DFT results

| Crystal | Space group | Case | Theory | Remark | Result | lab value |
|---|---|---|---|---|---|---|
| HfNi6Ga intermetallic | P4/mmm | - | DFT-PBEsol | - | resistivity ρ at 300 K 18.7 μΩ·cm | - |
| löllingite (iron diarsenide) | - | at 4 GPa | DFT-r2SCAN | - | G_VRH 134.7 GPa; Young's modulus (Voigt–Reuss–Hill average) 319.8 GPa; Poisson's ratio (Voigt–Reuss–Hill average) 0.187; speed of sound (longitudinal, polycrystalline) 6.701 km s⁻¹; transverse wave speed cT in a polycrystalline solid 4.158 km s⁻¹ | - |
| double perovskite YBa2SbO6 | - | - | DFT-HSE06 | doubtful: it includes the strain energy of another functional's geometry | ΔEf -2.82 eV per atom | - |
| Cu2GeSSe2 | Cmc2_1 | (010) in-plane biaxial strain of +1.2% | DFT-PBEsol | doubtful: the gap is so narrow that the bands may be crossed or inverted | computed energy gap 0.05 eV | - |
| NbSrSbO6 | Cm | - | optB86b-vdW | - | ΔEf -2.50 eV per atom | - |
| Cu2Ga3 intermetallic | P-3m1 | - | DFT-r2SCAN | - | ΔEf -0.04 eV per atom | - |
| NbCo2Pt intermetallic | Fm-3m | - | optB88-vdW | without LO-TO splitting | maximum zone-center phonon frequency (no LO-TO splitting) 167 cm⁻¹ | - |
| Zn3PbSe2Te2 | Cm | - | DFT-PBEsol | - | lowest zone-center optical phonon frequency (negative if imaginary) 24.62 cm⁻¹ | - |
| Si3CSn2 | Imm2 | +1.5% biaxial strain in the (100) plane | HSE03 | - | volume 20.9 Å³/atom | - |
| indium lead telluride InPbTe | R-3m | using the InGeTe cell parameters | r²SCAN+rVV10 | without LO-TO splitting | maximum zone-center phonon frequency (no LO-TO splitting) 210 cm⁻¹ | - |
| ZnTi2N MAX phase | - | +2% (0001) biaxial strain, out-of-plane dimension fixed | DFT-PBEsol | - | lowest zone-center optical phonon frequency (negative if imaginary) 81.35 cm⁻¹ | - |
| rutile GeO2 | P42/mnm | - | DFT-PBEsol | - | lowest zone-center optical phonon frequency (negative if imaginary) 150.7 cm⁻¹; mean high-frequency relative permittivity 4.409; long-wavelength index of refraction (isotropic average) 2.100; signed birefringence (nε − nω) 0.067 | electronic permittivity = 4.4 (along c), refractive index = 2.05 (tetragonal, rutile); GeO2 (hexagonal, P3121): size of the birefringence = 0.04 |